Calculations on a Mo dopant on an Ag site (MoAg) (3-fold site) in Ag$_4$O$_4$STe [P2$_1$3] (1 in 16) with HSE06 (remark: doubtful: the moment doesn't fit the electron count, so bands are partly filled on this k-mesh) yield a calculated widest gap near the Fermi level of 0.822 eV, a calculated gap between filled and empty levels of 0.000 eV, a net spin moment of the cell of 4.75 μB and a largest spin moment on one atom of 3.523 μB. Calculations on a (1 0 1) slab of At$_4$Au$_2$Zn [I-42m] (5.7 Å film) with PBEsol yield an electron affinity of 3.05 eV. Calculations on GaInO$_3$ [P6$_1$] with MACE-MPA-0 (machine-learned potential) yield a volume of 16.6 Å³ per atom. As measured, GaInO3 (P63/mmc) has a volume of 11.42 Å³/atom (diffraction). With SCAN, we obtain for AgCuHfRb$_2$Te$_4$ [C222] (remark: doubtful: it includes the strain energy of another functional's geometry) an energy of mixing from Rb2Cu2HfTe4 and Rb2Ag2HfTe4 in the C222 structure of -1.924 meV/atom. Calculations on Al substituting for Ga in Ti6ZnGa [Pm-3] (1 in 4) with r²SCAN+SOC yield a substitution energy of 0.46 eV. With HSE06, we obtain for a (1 1 0) slab of AuBi [Fm-3m] (18.6 Å film) a calculated band gap of 0.00 eV. Calculations on Ag$_2$Ga$_2$Mg$_2$Zr [C2/m] with r²SCAN yield a reflectance at 589 nm of 47.38 %, a refractive index at 193 nm of 0.792 and an extinction coefficient at 193 nm of 1.803. Calculations on Ag$_2$CaIn$_5$ [Immm] with r²SCAN yield a density of states within about 0.4 eV of the Fermi level of 0.296 states/eV per atom.